Computed values

Compound, Space group, Case, Functional, V/N [Å³/atom], experiment
ordered CoGe₀.₂₅Si₀.₇₅, "R3, #146", -, DFT-r2SCAN, 10.9, -
SiTe2, I-42d, -, revPBE, 37.7, -
AlMoGe, "P3₂12, #153", -1.2% biaxial strain in the (0001) plane, DFT-PBEsol, 14.5, -
CoPtB₂, "Pmn2₁, #31", -, SevenNet-l3i5 (machine-learned potential), 9.6, -
Ni₃Co₃Pt₂, "P4mm, #99", -, EAM (force field), 11.6, -
body-centered cubic Au, -, -, DFT-r2SCAN, 17.6, "Au (Fm-3m): volume 16.88 Å³/atom (293 K, diffraction)"
HfZr2NbO8, P-4m2, -1% biaxial strain in the (110) plane, DFT-PBEsol, 10.7, -
RbGeBr₂I, "P4/mmm, #123", at 4 GPa, PBE+D3(BJ)-ATM, 31.1, -